Computed values

| compound | symmetry | case | method | remark | result | experiment |
|---|---|---|---|---|---|---|
| Ti5WRu4 | No. 123 | - | AM05 | - | average DOS within approximately ±0.2 eV of the Fermi level 0.458 states/eV per atom | - |
| Au2CuPbTe4 | No. 121 | - | HSE12 | - | average DOS within approximately ±0.2 eV of the Fermi level 0.361 states/eV per atom | - |
| Bi3S4 | No. 166 | +1.6% biaxial strain in the (0001) plane, other dimensions held | rVV10 | - | average DOS within approximately ±0.2 eV of the Fermi level 0.352 states/eV per atom; strain energy 4.870 meV/atom; mean in-plane stress (negative in compression) 1.863 GPa | - |
| TaPtSSe3 | P3m1 | - | DFT-LDA | - | average DOS within approximately ±0.2 eV of the Fermi level 0.408 states/eV per atom | - |
| MnFe5GeGa | No. 38 | +1.5% uniaxial strain along [010], other dimensions held | r2SCAN meta-GGA | - | average DOS within approximately ±0.2 eV of the Fermi level 0.598 states/eV per atom; spin polarization near EF -30.08 %; largest atomic spin magnetic moment 2.830 Bohr magnetons | - |
| Hf4NbGa3 | No. 139 | on the lattice of Ti4NbGa3 | SG4 | - | average DOS within approximately ±0.2 eV of the Fermi level 0.288 states/eV per atom | - |
| Re3Ge | No. 139 | - | vdW-DF-cx | - | average DOS within approximately ±0.2 eV of the Fermi level 1.163 states/eV per atom; mean Fermi velocity ⟨vF⟩ 3.932 10⁵ m/s | - |
| ScPt2Cd | No. 225 | - | DFT (PBEsol) | - | average DOS within approximately ±0.2 eV of the Fermi level 0.476 states/eV per atom; mean Fermi velocity ⟨vF⟩ 7.431 10⁵ m/s | - |
| PuCo3C | No. 221 | - | DFT-LDA | - | average DOS within approximately ±0.2 eV of the Fermi level 2.521 states/eV per atom; spin polarization near EF 84.84 %; largest atomic spin magnetic moment 4.181 Bohr magnetons | - |
| Ni3Sb4 | No. 12 | at 5 GPa | r2SCAN meta-GGA | - | average DOS within approximately ±0.2 eV of the Fermi level 0.451 states/eV per atom | - |
| Zr3Pd4In2 | No. 164 | at 9 GPa | MS1 | - | average DOS within approximately ±0.2 eV of the Fermi level 0.487 states/eV per atom | - |
| Sc5Ag4Li | No. 123 | - | HSE06 hybrid DFT | - | average DOS within approximately ±0.2 eV of the Fermi level 0.663 states/eV per atom | - |
| IrRuZnGa | No. 216 | +2% biaxial strain in the (110) plane, other dimensions held | OFR2 | - | average DOS within approximately ±0.2 eV of the Fermi level 0.981 states/eV per atom; mean Fermi velocity ⟨vF⟩ 4.173 10⁵ m/s | - |
| C2Si3 | No. 74 | - | r2SCAN meta-GGA | - | average DOS within approximately ±0.2 eV of the Fermi level 0.180 states/eV per atom | - |
| ZrTa3Si2 | No. 42 | - | HSE06 hybrid DFT | - | average DOS within approximately ±0.2 eV of the Fermi level 0.430 states/eV per atom | - |
| perovskite-type Mn4C | - | +3.6% uniaxial strain along [001] | r2SCAN meta-GGA | - | average DOS within approximately ±0.2 eV of the Fermi level 0.836 states/eV per atom; spin polarization near EF -25.53 %; largest atomic spin magnetic moment 3.967 Bohr magnetons | - |
| trigonal BaSi2 | No. 164 | -3% uniaxial strain along [1-100], other dimensions held | LAK | - | average DOS within approximately ±0.2 eV of the Fermi level 0.256 states/eV per atom; mean Fermi velocity ⟨vF⟩ 5.817 10⁵ m/s | - |
| Ta2Nb3Ti2 | No. 166 | on the lattice of Ta2W3Ti2 | HISS | - | average DOS within approximately ±0.2 eV of the Fermi level 1.202 states/eV per atom | - |
| Mn3Sn | No. 194 | - | r2SCAN meta-GGA | - | average DOS within approximately ±0.2 eV of the Fermi level 0.793 states/eV per atom; spin polarization near EF -53.65 %; largest atomic spin magnetic moment 3.830 Bohr magnetons | ordered moment 3 μB (for Mn, by neutron diffraction) |
| Sc2OS2 | No. 129 | - | DFT (PBEsol) | - | average DOS within approximately ±0.2 eV of the Fermi level 0.191 states/eV per atom | - |
| Hf3Sn | Pm-3n | - | DFT-LDA | - | average DOS within approximately ±0.2 eV of the Fermi level 1.177 states/eV per atom | - |
| SrMgIn2Ga2 | No. 164 | - | SCAN | - | average DOS within approximately ±0.2 eV of the Fermi level 0.449 states/eV per atom | - |
| Fe2PtAl3 | No. 123 | - | r²SCAN+rVV10 | - | average DOS within approximately ±0.2 eV of the Fermi level 0.664 states/eV per atom; spin polarization near EF -39.01 %; largest atomic spin magnetic moment 0.173 Bohr magnetons | - |
| Mg2AgO6Br | R3 | - | PBEsol+D3(BJ) | - | average DOS within approximately ±0.2 eV of the Fermi level 0.894 states/eV per atom | - |
| AuNi2InSn4 | No. 164 | -1% biaxial strain in the (11-20) plane | DFT (PBEsol) | - | average DOS within approximately ±0.2 eV of the Fermi level 0.404 states/eV per atom; strain energy 1.799 meV/atom; mean in-plane stress (negative in compression) -1.489 GPa | - |
| Zr2AlC MAX phase | No. 194 | - | r2SCAN meta-GGA | - | average DOS within approximately ±0.2 eV of the Fermi level 0.315 states/eV per atom; Voigt–Reuss–Hill shear modulus 99.31 GPa; modulus of elasticity (Hill average) 237.8 GPa; elastic modulus C11 275.2 GPa; elastic modulus C12 64.44 GPa; elastic modulus C13 65.16 GPa | - |
| Ni3HgAl2 | P4/mmm | on the lattice of Ni3ZnAl2 | DFT (PBEsol) | - | average DOS within approximately ±0.2 eV of the Fermi level 0.425 states/eV per atom | - |
| YHfPt2 | No. 123 | - | SCAN+rVV10 | - | average DOS within approximately ±0.2 eV of the Fermi level 0.671 states/eV per atom; mean Fermi velocity ⟨vF⟩ 5.152 10⁵ m/s | - |
| VRh | No. 51 | - | r2SCAN meta-GGA | - | average DOS within approximately ±0.2 eV of the Fermi level 1.337 states/eV per atom; mean Fermi velocity ⟨vF⟩ 2.909 10⁵ m/s | - |
| MoTiSe4 | No. 12 | on the lattice of HfTiSe4 | SCAN+rVV10 | - | average DOS within approximately ±0.2 eV of the Fermi level 0.325 states/eV per atom; spin polarization near EF 90.89 %; largest atomic spin magnetic moment 1.875 Bohr magnetons | - |
| PtBi2SnO6 | R3 | - | r2SCAN meta-GGA | - | average DOS within approximately ±0.2 eV of the Fermi level 0.464 states/eV per atom | - |
| Mn2AlB2 MAB phase | - | +2.4% biaxial strain in the (001) plane | HSE06 hybrid DFT | doubtful: the run may have ended in a false, metastable or unconverged electronic or spin state | average DOS within approximately ±0.2 eV of the Fermi level 0.131 states/eV per atom; spin polarization near EF 62.31 %; largest atomic spin magnetic moment 0.639 Bohr magnetons; strain energy 18.52 meV/atom; mean in-plane stress (negative in compression) 13.39 GPa | unstrained Mn2AlB2 (Cmmm): ordered moment 0.71 μB (for Mn, 1.6 K, neutron powder diffraction) |